BaGaGeH [#156], neutral H vacancy, 36-atom host supercell, chemical potentials taken from the elemental phases
functional: DFT (r2SCAN)
defect formation energy: 0.65 eV

La3Zn8In3 [C2/m]
functional: hybrid DFT (HSE06)
density of states within about 0.4 eV of the Fermi level: 0.413 states/eV per atom

Na2ThAs2 [P-3m1], neutral Na vacancy, 45-atom cell
functional: DFT-LDA
calculated widest gap near the Fermi level: 1.224 eV
calculated gap between filled and empty levels: 0.000 eV

CsBe2I5 [#5], neutral I vacancy (site 2 of 3), cell size N_atoms = 32
functional: DD-r2SCANH
calculated gap between filled and empty levels: 2.941 eV
net spin moment of the cell: 1 μB
largest spin moment on one atom: 0.319 μB

MgRuGa2 [P21/c], (010) surface, 3.7 Å film
functional: PBEsol+DMFT
largest lasting moment of a d shell in the paramagnet: 0.138 μB
largest instantaneous moment of a d shell: 1.423 μB
mass enhancement of the quasiparticles: 1.119

Sr3Ta2O7 [I4/mmm], neutral B interstitial, 24-atom cell, from the pure elements
functional: MACE-MPA-0 (machine-learned potential)
defect formation energy: 1.26 eV

Sr2CdBi2 [Cmc21]
functional: hybrid DFT (HSE06)
energy of formation: -0.84 eV/atom

Ca4Zn3Cu3Al2 [Pm]
functional: r2SCAN+D4
volume: 18.7 Å³/atom

MgLaZn2In [#119]
functional: BEEF-vdW
density of states within about 0.4 eV of the Fermi level: 0.600 states/eV per atom

Al2BP2As [I-4m2], (100) surface, 9.1 Å film
functional: hybrid DFT (HSE06)
calculated smallest direct gap: 1.189 eV

ordered InP0.125As0.375Sb0.5 [#25], Mg incorporated on the In sublattice (site 8 of 8), substitution level 1/16
functional: hybrid DFT (HSE06)
remark: doubtful
net spin moment of the cell: 0.000 μB
largest spin moment on one atom: 0.000 μB

ordered Hf0.5Zr2Ti0.5Si2 [#83], neutral Zr vacancy, cell size N_atoms = 30
functional: DFT (r2SCAN)
mean outward shift of the defect site's first shell of neighbours: -0.023 Å
largest shift of a host atom: 0.055 Å

ordered Hf0.5Zr1.5Co2Zn [#5]
functional: WC
remark: doubtful: it includes the strain energy of another functional's geometry
energy of formation: -0.39 eV/atom

TiNb2Mo3 [P4/mmm], (110) surface, 9.0 Å film
functional: BEEF-vdW
density of states within about 0.2 eV of the Fermi level: 1.075 states/eV per atom

MgPt2Al [#139]
functional: r2SCAN+rVV10
density of states within about 0.2 eV of the Fermi level: 0.232 states/eV per atom
mean Fermi velocity: 10.23 10⁵ m/s

MoB [#141]
functional: hybrid DFT (HSE06)
remark: doubtful: it includes the strain energy of another functional's geometry
energy of formation: -0.55 eV/atom
experiment: formation enthalpy -103.9 kJ/mol (powder, 298 K)

(110)-oriented Ag2Cu7 surface [#71], slab thickness = 4.2 Å
functional: MACE-MPA-0 (machine-learned potential)
surface energy: 1.06 J/m2

YScInAl [#99]
functional: r2SCAN+SOC
density of states within about 0.4 eV of the Fermi level: 0.562 states/eV per atom

CaMg2PAs [#156], neutral P antisite on the As site, 45-atom host supercell, chemical potentials taken from the elemental phases
functional: PET-OMat-S (machine-learned potential)
defect formation energy: -0.09 eV

Cd3SnPb2As3Sb3 [#8]
functional: PET-OMat-S (machine-learned potential)
bulk modulus: 34 GPa

Ta2Mo3S10 [#8]
functional: HISS
density of states within about 0.4 eV of the Fermi level: 0.207 states/eV per atom

Pd3NiCu2 [#123]
functional: PBEsol+DMFT
largest lasting moment of a d shell in the paramagnet: 0.897 μB
largest instantaneous moment of a d shell: 1.060 μB

TiSnPtS6 [#146], two-dimensional crystal, 2L
functional: r2SCAN+rVV10
remark: doubtful: the cells may differ in a second way, such as a distortion that only some of them made, so their differences needn't come from the stated change
electron affinity: 5.67 eV

Zr2Ti3Ge4 [P21/c], (100) surface, 13.0 Å film
functional: hybrid DFT (HSE06)
remark: doubtful: it includes the strain energy of another functional's geometry
surface energy: 1.82 J/m2

MgZrTiO5 [#36], Sc incorporated on the Ti sublattice, substitution level 1/6
functional: WC
calculated widest gap near the Fermi level: 2.824 eV
calculated gap between filled and empty levels: 0.427 eV

Pd4Au3 [Immm]
functional: DFT (PBEsol)
volume: 15.6 Å³/atom

Rb2AgRhCl6 [#164]
functional: r2SCAN+D3(BJ)-ATM
energy of formation: -1.45 eV/atom

TlGeVCl6 [P312], Cd substituting for Tl, 16.7% Cd
functional: DFT (PBEsol)
calculated widest gap near the Fermi level: 0.677 eV
calculated gap between filled and empty levels: 0.000 eV

KICl2 [#166], Se incorporated on the I sublattice, substitution level 1/7
functional: hybrid DFT (HSE06)
remark: doubtful: the run may have ended in a false, metastable or unconverged electronic or spin state
calculated widest gap near the Fermi level: 1.889 eV
calculated gap between filled and empty levels: 0.000 eV

BaCuCrS3 [P21/m]
functional: DFT (r2SCAN)
mean distance from S to its 3 nearest neighbours: 2.417 Å

MgBeSe2 [I-42d], (110) surface, 6.0 Å film
functional: hybrid DFT (HSE06)
calculated band gap: 3.37 eV

(100)-oriented VZnGa2 surface [#119], slab thickness = 7.3 Å
functional: DFT (r2SCAN)
remark: doubtful: the cells may differ in a second way, such as a distortion that only some of them made, so their differences needn't come from the stated change
density of states within about 0.2 eV of the Fermi level: 0.736 states/eV per atom